compound, symmetry, case, experiment, theory, remark, result
Br₄CaGe, C2/m, -, -, HSE06, -, calculated lowest direct bandgap 3.580 eV
Ni₃Sc₅, P4/mmm, -, -, PET-OMat-S (machine-learned potential), -, ΔHf -0.36 eV/atom
MgZnO2, P-3m1, -, -, PBEsol, -, mean atomic volume 9.5 Å³/atom
Al₂Bi₂GaP, P3m1, -, -, MVS, -, density of electronic states g(E) within roughly 0.2 eV on either side of the Fermi level 0.040 states/eV per atom
AgGaGeSe₄, I4̄, [100] axis strained uniaxially by +1.2%, "unstrained AgGaGeSe4 (tetragonal, I-42d): density 5.389 g/cm³ (calculated from X-ray cell)", r2SCAN, -, lattice constant c 10.42 Å; ρ 5.242 g/cm^3; average nearest-neighbor distance ⟨dNN⟩ 2.427 Å; minimum distance from Ag to its nearest neighbors 2.657 Å; distance from silver to the furthest atom in its first coordination sphere 2.659 Å; ⟨ε⊥⟩ -0.367 %
GeS₂ (germanium disulfide), I4̄2d, under 6 GPa pressure, GeS2 (I-42d) at ambient pressure: volume 22.88 Å³/atom (diffraction), PET-OMat-S (machine-learned potential), -, mean atomic volume 20.4 Å³/atom
AgCoLaSi₂, F222, -, -, PBEsol+SOC, -, density of electronic states g(E) within roughly 0.4 eV on either side of the Fermi level 0.692 states/eV per atom; largest atomic spin magnetic moment 1.092 μB; maximum absolute local orbital moment 0.133 μB
Ca₂Cu₄SeTe₃, Cm, under 3 GPa pressure, -, SevenNet-l3i5 (machine-learned potential), without LO-TO splitting, ω_max(Γ) 210 cm^-1
Pb₄SSe₄Zn, Imm2, -, -, r2SCAN, without LO-TO splitting, ω_max(Γ) 203 cm^-1
Al₂N₄ScY, P4/mmm, -, -, r2SCAN, without LO-TO splitting, ω_max(Γ) 692 cm^-1
NaBrF2, P63/mmc, -, -, PET-MAD-S 1.6+D3(BJ) (machine-learned potential), without LO-TO splitting, ω_max(Γ) 511 cm^-1
Al₅RhRu₄, P4/mmm, -, -, HSE06, -, calculated band gap 0.00 eV